First-principles data

According to HSE06, a (1 1 0) slab of Fe5Co3PdNi (space group #99) (5.7 Å thick film) has a magnetic moment of 2.20 μ_B/atom. At the PET-MAD-S 1.6 (machine-learned potential) level, NaAgCdSe2 (space group P3m1) shows a volume per atom of 24.1 Å3/atom. According to PET-OMAD-S (machine-learned potential), Au8Al (space group I4/mmm) has a B0 of 160 GPa. At the HSE06+D3 level, a 2D form of PtSe2Br2 (space group #12) (3-layer) shows a theoretical minimum vertical band gap of 1.531 eV. At the MACE-MPA-0 (machine-learned potential) level, MnGeO3 (manganese metagermanate) (space group #15) (remark: not the ground state) shows a volume per atom of 12.5 Å3/atom. When MnGeO3 (Pbca) is measured, the volume is 12.07 Å³/atom (diffraction). At the r²SCAN+rVV10 level, a 2D form of GeO (germanous oxide) (space group #29) (1L) shows a hole effective mass mh* harmonically averaged over directions of 1.860 m_e. At the HSE06 level, CuHg2BSe3S (space group #1) shows a theoretical VBM–CBM gap of 0.82 eV. At the PBEsol level, the (001) surface of Rb2ZrCl2I4 (space group C2/m) (6.4 Å film) shows an electron affinity χ of 3.90 eV. At the PET-OMat-S (machine-learned potential) level, Ta3Nb4Mo (space group Im-3m) shows a Hill-averaged shear modulus GH of 19.36 GPa, an E_Hill of 56.12 GPa, a stiffness matrix element C11 of 243.7 GPa, a stiffness matrix element C12 of 155.7 GPa, a stiffness matrix element C44 of 10.34 GPa and a maximum phonon frequency at Γ (simulation cell) of 205.9 cm⁻¹. According to HSE06, a (1 0 0) slab of Y5CS5 (space group #12) (11.5 Å thick film) has a theoretical VBM–CBM gap of 0.00 eV. According to DD-RSH-CAM, a titanium substitutional on selenium (Ti_Se) in TeSeO4 (space group #9) (1/4 substitution) has a theoretical largest eigenvalue gap in the neighborhood of the Fermi level of 5.140 eV and a theoretical highest occupied to lowest unoccupied eigenvalue gap of 5.140 eV. At the PBEsol level, Nb4Pt5Ge5 (space group #1) (remark: doubtful: it relaxed to a cell whose proportions differ from the given one's by over 8%) shows a theoretical largest eigenvalue gap in the neighborhood of the Fermi level of 0.763 eV and a theoretical highest occupied to lowest unoccupied eigenvalue gap of 0.763 eV.